First-principles data

stannite CZGeS (space group I$\bar{4}$2m, #121), $\mathrm{Cl_{S}}$ center, 5% Cl | DFT (r2SCAN) | unit-cell parameter a 5.306 Å | c-axis lattice parameter 10.68 Å | average distance from the dopant site to its 4 nearest neighbors 2.533 Å | change in cell volume per atom 1.433 %
Pt2Ga2Al (space group P-3m1) | DFT (r2SCAN) | unit-cell parameter a 4.234 Å | c-axis lattice parameter 5.203 Å | crystal density 11.44 g/cm3 | average nearest-neighbor distance ⟨d$_{NN}$⟩ 2.526 Å | shortest interatomic distance d$_{min}$ 2.512 Å
La$_4$Zn$_3$Ga (space group R$\bar{3}$m), Y substitutional on La (next to 1 Ga and 7 Zn), 1 out of 16 | DFT (r2SCAN) | unit-cell parameter a 5.295 Å | c-axis lattice parameter 25.99 Å | average distance from the dopant site to its 8 nearest neighbors 3.140 Å | change in cell volume per atom -0.900 %
Pt$_7$Ni$_2$ (space group P$\bar{3}$1m), Au substitutional on Ni, 1 out of 6 | DFT (r2SCAN) | unit-cell parameter a 4.775 Å | c-axis lattice parameter 6.730 Å | average distance from the dopant site to its 12 nearest neighbors 2.767 Å | change in cell volume per atom 1.427 %
wurtz-stannite Ag$_2$CdSnS$_4$, Ta substitutional on Sn, 1 out of 4 | DFT (r2SCAN) | unit-cell parameter a 8.110 Å | cell parameter along the b axis 7.158 Å | c-axis lattice parameter 6.790 Å | average distance from the dopant site to its 4 nearest neighbors 2.299 Å | change in cell volume per atom 0.176 %
K$_2$AlH$_5$ (space group P4/mmm) | hybrid DFT (HSE06) | unit-cell parameter a 5.854 Å | c-axis lattice parameter 3.629 Å
RhCuSe4 (space group P2/m), Mn substituting for Cu, 1 in 4 | DFT (r2SCAN) | unit-cell parameter a 5.026 Å | cell parameter along the b axis 3.664 Å | c-axis lattice parameter 6.648 Å | average distance from the dopant site to its 4 nearest neighbors 2.479 Å | change in cell volume per atom -1.347 %
W (space group Pm$\bar{3}$n), substitutional Ti (14-fold site), 12.5% Ti substitution | DFT (r2SCAN) | unit-cell parameter a 5.051 Å | average distance from the dopant site to its 14 nearest neighbors 2.934 Å | change in cell volume per atom -0.144 %
Co$_3$CuS$_8$ (space group R$\bar{3}$) | DFT (PBEsol) | unit-cell parameter a 7.735 Å | c-axis lattice parameter 9.433 Å
Ca$_2$IrPt$_3$Al$_4$ (space group C222), Sn substitutional on Al (site 1 of 3), 1 out of 12 | DFT (r2SCAN) | unit-cell parameter a 6.021 Å | cell parameter along the b axis 6.025 Å | c-axis lattice parameter 10.29 Å | average distance from the dopant site to its 4 nearest neighbors 2.646 Å | change in cell volume per atom 1.433 %
lacunar spinel V$_4$GeSe$_8$ | DFT (PBEsol) | unit-cell parameter a 10.04 Å | crystal density 5.966 g/cm3 | average nearest-neighbor distance ⟨d$_{NN}$⟩ 2.409 Å | shortest interatomic distance d$_{min}$ 2.399 Å; vs lab value: a = 10.159 Å (300 K, X-ray powder diffraction), density 5.787 g/cm³ (cubic, calculated from X-ray cell)
Mg$_2$Hg$_4$Se$_3$Te$_3$ (space group P1), Al substitutional on Hg (site 3 of 4), 1 out of 12 | DFT (r2SCAN) | unit-cell parameter a 4.510 Å | cell parameter along the b axis 8.866 Å | c-axis lattice parameter 9.892 Å | average distance from the dopant site to its 4 nearest neighbors 2.544 Å | change in cell volume per atom -0.343 %
BC8 Si | DFT (r2SCAN) | unit-cell parameter a 6.647 Å; vs lab value: a = 6.636 Å (bc8)
Ni$_3$V$_2$O$_8$ (space group Cmce), Zr substitutional on vanadium, 1 out of 4 | DFT (r2SCAN) | unit-cell parameter a 5.887 Å | cell parameter along the b axis 11.50 Å | c-axis lattice parameter 8.296 Å | average distance from the dopant site to its 4 nearest neighbors 1.973 Å | change in cell volume per atom 2.562 %
IrGe$_4$ (space group P3$_1$21), Lu substitutional on Ir, 1 out of 6 | DFT (r2SCAN) | unit-cell parameter a 6.242 Å | c-axis lattice parameter 8.099 Å | average distance from the dopant site to its 8 nearest neighbors 2.883 Å | change in cell volume per atom 3.757 %
InGaSb$_2$ (space group I$\bar{4}$2d) | DFT (r2SCAN) | unit-cell parameter a 6.362 Å | c-axis lattice parameter 12.59 Å
Ag2ZnSnS4 (space group I-42m), Cu substituting for Ag, 1 in 8 | DFT (r2SCAN) | unit-cell parameter a 5.495 Å | c-axis lattice parameter 11.91 Å | average distance from the dopant site to its 4 nearest neighbors 2.322 Å | change in cell volume per atom -1.762 %
ReAl$_{12}$ (space group Im$\bar{3}$), In substitutional on Al, 4.17% In substitution | DFT (r2SCAN) | unit-cell parameter a 7.537 Å | average distance from the dopant site to its 11 nearest neighbors 2.879 Å | change in cell volume per atom 2.238 %
Co$_2$ZrSi$_2$ (space group I4/mmm), Cd substitutional on Co, 10% Cd substitution | DFT (r2SCAN) | unit-cell parameter a 3.753 Å | c-axis lattice parameter 9.754 Å | average distance from the dopant site to its 4 nearest neighbors 2.442 Å | change in cell volume per atom 3.461 %
Sn$_2$PtSe$_6$ (space group C2/m), P substitutional on Se (next to 1 Pt and 2 Sn), 1 out of 18 | r²SCAN+rVV10 | unit-cell parameter a 13.27 Å | cell parameter along the b axis 3.816 Å | c-axis lattice parameter 8.647 Å | average distance from the dopant site to its 3 nearest neighbors 2.513 Å | change in cell volume per atom -3.323 %
BaCa$_2$MgSi$_2$O$_8$ (space group P$\bar{3}$), Na substitutional on Ca, 1 out of 6 | DFT (r2SCAN) | unit-cell parameter a 5.421 Å | c-axis lattice parameter 6.842 Å | average distance from the dopant site to its 4 nearest neighbors 2.419 Å | change in cell volume per atom 0.437 %
In$_8$P$_3$Sb$_5$ (space group P4mm), Si substitutional on P (site 1 of 3), 1 out of 6 | DFT (r2SCAN) | unit-cell parameter a 5.706 Å | c-axis lattice parameter 13.01 Å | mean nearest-neighbor distance d$_{NN}$ of the dopant site 2.256 Å | change in cell volume per atom -0.405 %
In$_4$Ga$_2$P$_5$As (space group Pm) | DFT (r2SCAN) | unit-cell parameter a 5.795 Å | cell parameter along the b axis 4.082 Å | c-axis lattice parameter 12.29 Å
Ti$_2$Rh (space group I4/mmm), Lu substitutional on Rh, 1 out of 9 | DFT (r2SCAN) | unit-cell parameter a 3.107 Å | c-axis lattice parameter 9.725 Å | average distance from the dopant site to its 8 nearest neighbors 2.787 Å | change in cell volume per atom 2.946 %